Simulation summary

In5Al3P7As (Cm), +1.5% biaxial strain parallel to (001)
functional: PBE0@PBE
calculated lowest direct band-gap energy E_dir: 2.594 eV

Pb2ZrTiO6 (PZT 50/50) (Imm2)
functional: HSEsol
calculated lowest direct band-gap energy E_dir: 4.253 eV

MgCdHgTe3 (P3m1)
functional: GW (G0W0@PBEsol)
calculated lowest direct band-gap energy E_dir: 0.808 eV

Cd3HgS4 (P3m1), uniaxial [11-20] strain of +2%
functional: DFT-r2SCAN
average volume per atom: 25.8 Å³ per atom

GeTiO4 (P312), -1% biaxial strain in the (0001) plane
functional: HSEsol
calculated lowest direct band-gap energy E_dir: 5.797 eV

Ti2SiGeO8 (Imm2), (001)-plane biaxial strain: -3%, cell clamped out of plane
functional: DFT-r2SCAN
strain-induced change in total energy: 32.30 meV atom⁻¹
mean in-plane stress (negative in compression): -18.95 GPa

δ′-niobium mononitride, relaxed from the NiAs structure type
functional: DFT-PBE
average DOS within approximately ±0.2 eV of the Fermi level: 0.317 states/eV per atom
mean carrier speed at the Fermi energy: 4.012 10⁵ m/s
isotropic shear modulus μ (Hill approximation): 180.8 GPa
E_Hill: 453.1 GPa
elastic stiffness constant C11: 462.6 GPa
elastic stiffness constant C12: 248.5 GPa
experiment: NbN (phase not stated): shear modulus = 156 GPa (isotropic average); NbN (ε, hexagonal, P63/mmc): Young's modulus = 480 GPa

Ruddlesden–Popper Li2SrNb2O7 (I4/mmm)
functional: DFT (LDA)
directionally averaged hole effective mass (harmonic mean): 1.642 m0

Li2PbTa2O7 (I4/mmm)
functional: DFT-PBEsol
directionally averaged hole effective mass (harmonic mean): 1.058 m0

Ba2Ni5Ge4 (C2/m), -1.6% biaxial strain parallel to (010)
functional: DFT-r2SCAN
calculated band gap E_g: 0.00 eV

SrCaNb2O6 (P4/mmm)
functional: DFT (LDA)
cell parameter a: 5.618 Å
c-axis lattice parameter: 3.964 Å
D_calc: 5.434 g/cm3
mean nearest-neighbour (NN) spacing: 2.148 Å

Pt5CdAs (P4/mmm)
functional: DFT-PBE
E_form: -0.24 eV per atom

SnSiO4 (R-3m)
functional: MACE-MPA-0 (machine-learned potential)
lowest zone-centre optic mode frequency (negative when imaginary): -136.1 cm-1

CuAu-ordered GaInP2 (P-4m2), +2.4% biaxial strain in the (001) plane
functional: DFT-PBEsol
out-of-plane strain normal to (001): -2.444 %

Zn4S3Se (P3m1), +1.5% biaxial strain parallel to (11-20)
functional: CHGNet 0.3.0 (machine-learned potential)
strain-induced change in total energy: 2.457 meV atom⁻¹
mean in-plane stress (negative in compression): 1.305 GPa

W2Se3Te (P3m1)
functional: GW (G0W0@PBEsol)
calculated band gap E_g: 1.20 eV

Sr3HfTi2O9 (P4/mmm)
functional: DFT-PBE
calculated lowest direct band-gap energy E_dir: 2.157 eV

CuCo2InO4 (C2/m), (001)-plane biaxial strain: +2%, cell clamped out of plane
functional: DFT-PBE
average DOS within approximately ±0.2 eV of the Fermi level: 0.476 states/eV per atom
strain-induced change in total energy: 9.409 meV atom⁻¹
mean in-plane stress (negative in compression): 5.963 GPa

Cd2GeSiO6 (R3)
functional: DFT-r2SCAN
remark: doubtful: it includes the strain energy of another functional's geometry
E_form: -1.88 eV per atom

InGaPSb (Pmm2)
functional: DFT-PBEsol
cell parameter a: 4.186 Å
cell parameter along the b axis: 4.250 Å
c-axis lattice parameter: 6.035 Å
D_calc: 5.216 g/cm3
mean nearest-neighbour (NN) spacing: 2.519 Å

RhNi3Al4 (P4/mmm)
functional: optB88-vdW
average DOS within approximately ±0.2 eV of the Fermi level: 0.350 states/eV per atom

MgZn3O4 (Pmm2)
functional: DFT-PBEsol
remark: without LO-TO splitting
highest phonon wavenumber at q = 0 (without LO–TO splitting): 551 cm-1

GeSb2Te4 (GST124) (R-3m), uniaxial [1-100] strain of +1%
functional: DFT (LDA)
strain-induced change in total energy: 0.321 meV atom⁻¹
stress along the uniaxial loading direction (positive for tension): 0.326 GPa

GaAlNP (P3m1), uniaxial [11-20] strain of -3%
functional: DFT-PBEsol
average strain perpendicular to the loading direction: 0.837 %

In2Ga2NAs3 (Pm)
functional: DFT-PBEsol
calculated band gap E_g: 0.00 eV

Cr3Co3Ge2 (P-6m2)
functional: DFT-PBE
D_calc: 8.513 g/cm3
mean nearest-neighbour (NN) spacing: 2.513 Å
cell parameter a: 5.075 Å
c-axis lattice parameter: 4.180 Å
average distance from the Co site to its 12 nearest neighbors: 2.542 Å

Lu2ScMg9 (P-3m1)
functional: RPBE
remark: without LO-TO splitting
highest phonon wavenumber at q = 0 (without LO–TO splitting): 243 cm-1

Bi2TeI (R-3m), -0.75% biaxial strain parallel to (0001)
functional: PBE+D3(BJ)
cell parameter a: 4.362 Å
c-axis lattice parameter: 53.04 Å
D_calc: 7.666 g/cm3
mean nearest-neighbour (NN) spacing: 3.101 Å
minimum first-shell coordination distance d_min of I: 3.274 Å
maximum first-shell I–neighbour separation r_max: 3.274 Å
experiment: unstrained Bi2TeI (R-3m): a = 4.38 Å (XRD)

LaYO3 (lanthanum yttrium oxide) (P3m1)
functional: DFT-HSE06
calculated lowest direct band-gap energy E_dir: 6.001 eV

CrP3O9 (chromium metaphosphate) (Cc)
functional: PBE+U
cell parameter a: 11.47 Å
cell parameter along the b axis: 6.620 Å
c-axis lattice parameter: 9.678 Å
conventional unit cell angle β: 90.10 degrees

MoV3O8 (C2/m), -0.75% biaxial strain parallel to (001)
functional: DFT-PBEsol
remark: doubtful
strain-induced change in total energy: 0.937 meV atom⁻¹
mean in-plane stress (negative in compression): -1.770 GPa

Al2PAs (R3m), +0.75% biaxial strain in the (0001) plane
functional: DFT-PBE
strain-induced change in total energy: 1.241 meV atom⁻¹
mean in-plane stress (negative in compression): 1.228 GPa